Compound & Symmetry & Case & measured & Method & Computed electronic band gap [eV] \\
\hline
NbW$_{2}$S$_{3}$Te$_{2}$Se & Cm & - & - & HSE06+D3(BJ) & 0.00 \\
CuCdAlTe3 & Cm & (010) surface, 8.7 Å film & - & HISS & 2.44 \\
Ni$_{3}$Fe & P6$_{3}$/mmc & (0001) face, 4.0 Å film & - & r2SCAN+rVV10 & 0.00 \\
Sc$_{5}$Ni$_{4}$Zn & P4/mmm & (110) face, 8.9 Å film & - & hybrid DFT (HSE06) & 0.00 \\
TaTi$_{2}$O$_{6}$ & P4$_{2}$/mnm & (001) face, 8.9 Å film & - & r2SCAN+D3(BJ)-ATM & 0.50 \\
CuPtSb & Cmce & (001) face, 6.4 Å film & - & hybrid DFT (HSE06) & 0.00 \\
Cs$_{2}$RbMnO$_{4}$ & Imm2 & - & - & GAM & 1.20 \\
Ti$_{4}$Ni$_{3}$PtGe$_{4}$ & P$\bar{4}$3m & - & - & GW (G₀W₀@r2SCAN) & 0.80 \\
Mg$_{2}$Cd$_{2}$ZnS$_{5}$ & Imm2 & (100) face, 4.0 Å film & - & HSE12s+SOC & 3.64 \\
YPdAs & Pnma & (100) face, 13.9 Å film & - & vdW-DF-cx & 0.00 \\
HfSnSe$_{4}$ & P2$_{1}$/m & two-dimensional (2D) nanosheet, 1 layer & - & HSE06+D3 & 1.35 \\
In$_{2}$SnTeO$_{8}$ & Cmmm & - & - & hybrid DFT (HSE06) & 2.45 \\
Hf$_{2}$TiS$_{2}$Se$_{4}$ & C2/m & two-dimensional (2D) nanosheet, 2 layers & - & HSE06+D3 & 0.90 \\
Sr$_{2}$Cu$_{2}$ZnO$_{2}$Se$_{2}$ & I4/mmm & (100) face, 4.0 Å film & bulk Sr2Cu2ZnO2Se2 (I4/mmm): band gap 2.16 eV (powder, diffuse reflectance) & hybrid DFT (HSE06) & 1.07 \\
GaAlB$_{2}$P$_{4}$ & Cm & (010) face, 5.2 Å film & - & hybrid DFT (HSE06) & 0.42 \\
SrMg2P2 & P-3m1 & - & - & DFT (r2SCAN) & 1.81 \\